According to HSE06 hybrid DFT, CaPd₂Ga₃ (P6/mmm) has a lowest optical phonon at the zone centre (negative if imaginary) of 69.01 cm⁻¹.
At the PET-MAD-S 1.6 (machine-learned potential) level, Nb2VIr (Ama2) shows a volume of 16.0 Å³ per atom.
According to r2SCAN meta-GGA, MgCd₂Zn₂Te₅ (R3m) has a lowest optical phonon at the zone centre (negative if imaginary) of 22.69 cm⁻¹.
According to LDA (VWN), Ag3AuO2 (R-3m) has a computed smallest direct gap of 0.420 eV.
At the r2SCAN meta-GGA level, Hg₂Mg₃S₅ (R3m) shows a hole mass (harmonic mean over directions) of 0.451 m_e.
According to GGA-PBEsol, Be₃CdS₄ (P-43m) has a mean lattice thermal conductivity at 300 K of 16.86 W/(m K) and a mean lattice thermal conductivity at 300 K with a single isotope of each element of 17.40 W/(m K).
According to GGA-PBEsol, ZnSc₂In (Pmmm) has a lowest optical phonon at the zone centre (negative if imaginary) of 114.2 cm⁻¹, a resistivity from phonons at 300 K (in the basal plane) of 25.23 μΩ cm, a resistivity from phonons at 300 K (along c) of 31.69 μΩ cm, an electron-phonon coupling constant λ of 0.173 and an electrons' mean free path at 300 K of 7.458 nm.
At the GGA-PBEsol level, Ir₂RhCu (I-4m2) (on the lattice of Ir2RhPt) shows a computed band gap of 0.00 eV.
According to MACE-MPA-0 (machine-learned potential), Ca₂Pd₃Au (R-3m) (remark: without LO-TO splitting) has a highest zone-center phonon of 213 cm⁻¹.
At the HSE06 hybrid DFT level, Ag₃TaS₂Te₂ (C2) shows a lowest optical phonon at the zone centre (negative if imaginary) of 26.77 cm⁻¹.
At the r²SCAN+rVV10 level, Ti₂Co₂Cu (Immm) shows a formation energy of -0.12 eV per atom.
At the r2SCAN meta-GGA level, RbYS₂ (P6₃/mmc) (+0.75% biaxial strain in the (10-10) plane) shows an energy relative to the unstrained cell of 0.892 meV/atom and a mean in-plane stress, positive in tension of 0.689 GPa.
According to DFT-LDA, GaSi₂HS (P3m1) has a computed smallest direct gap of 0.934 eV.
At the PET-OMat-S (machine-learned potential) level, MnReRh₄Al₆ (I4/mmm) shows a formation energy of -0.78 eV per atom.
At the GGA-PBEsol level, 4H-ZnS (+2.4% biaxial strain in the (0001) plane) shows an energy relative to the unstrained cell of 9.995 meV/atom and a mean in-plane stress, positive in tension of 3.540 GPa.
At the GGA-PBEsol level, Zr2PdPt3Al2 (P3m1) shows a phonon-limited resistivity at 300 K of 27.4 μΩ cm.
At the rev-vdW-DF2 level, InBi (P4/nmm) (+2.4% biaxial strain in the (001) plane) shows a volume of 31.9 Å³ per atom. Measurements on unstrained InBi (P4/nmm) find a volume of 29.88 Å³/atom (diffraction).
According to PET-OMat-S (machine-learned potential), TiRu₂NiAl₂ (Cmmm) (on the lattice of TiRu2RhAl2) (remark: without LO-TO splitting) has a highest zone-center phonon of 320 cm⁻¹.
According to HSE06 hybrid DFT, Ti₃Mo₂Zn (Cmmm) (remark: doubtful: it includes the strain energy of another functional's geometry) has a formation energy of -0.13 eV per atom.
At the GGA-PBEsol level, YHfZn₂ (P4/mmm) (remark: without LO-TO splitting) shows a highest zone-center phonon of 162 cm⁻¹.
According to PET-OMAD-S (machine-learned potential), L12 TaRh₃ (-1.2% uniaxial strain along [001]) has a lowest optical phonon at the zone centre (negative if imaginary) of 133.8 cm⁻¹.
According to DFT-LDA, Ti₃MoGe₂ (P4/mmm) has a computed band gap of 0.00 eV.
According to HISS, WAu₄ (R-3m) has a volume of 17.0 Å³ per atom.
According to rev-vdW-DF2, Sc₂Zr₂Cu (I4/mmm) has a volume of 20.5 Å³ per atom.